Simulation summary

SrMg2Sn2 (I4/mmm), uniaxial strain ε = +1.2% along [110] | r²SCAN (remark: without LO-TO splitting) | highest zone-center phonon frequency: 249 cm-1
Al2NP (P3m1) | GGA-PBEsol (remark: without LO-TO splitting) | highest zone-center phonon frequency: 719 cm-1
TaAl2W3 (P4/mmm) | GGA-PBEsol (remark: without LO-TO splitting) | highest zone-center phonon frequency: 353 cm-1
B5Al2P4As3 (R3m) | PET-OMAD-S (machine-learned potential) (remark: without LO-TO splitting) | highest zone-center phonon frequency: 764 cm-1
vacancy-ordered double perovskite cesium hexabromohafnate (Fm-3m), input structure in space group I4/m | r2SCAN+D3(BJ) (remark: without LO-TO splitting) | highest zone-center phonon frequency: 203 cm-1
RhPdZnAl (P4mm), P = 6 GPa | HISS (remark: without LO-TO splitting) | highest zone-center phonon frequency: 358 cm-1
AgBrCl (P2_1/m), +2% strain along [010], no Poisson relaxation | GFN1-xTB (tight binding) (remark: doubtful: it relaxed to a cell whose proportions differ from the given one's by over 8%; without LO-TO splitting) | highest zone-center phonon frequency: 201 cm-1
B2 IrAl, (110) plane strained biaxially by +2.25%, remaining dimensions unchanged | r²SCAN (remark: without LO-TO splitting) | highest zone-center phonon frequency: 280 cm-1
Pd3InSnBi (R3) | HSE (remark: without LO-TO splitting) | highest zone-center phonon frequency: 183 cm-1
SrMg2SnSi (I4mm) | r²SCAN (remark: without LO-TO splitting) | highest zone-center phonon frequency: 313 cm-1
Lu2Hf2O7 (C2/m) | r²SCAN (remark: without LO-TO splitting) | highest zone-center phonon frequency: 880 cm-1
aluminium antimonide (F-43m), uniaxial strain ε = -3% along [111] | GGA-PBEsol (remark: without LO-TO splitting) | highest zone-center phonon frequency: 321 cm-1; vs observed: unstrained AlSb (F-43m): highest zone-centre phonon 319 cm⁻¹ (infrared reststrahlen reflectivity)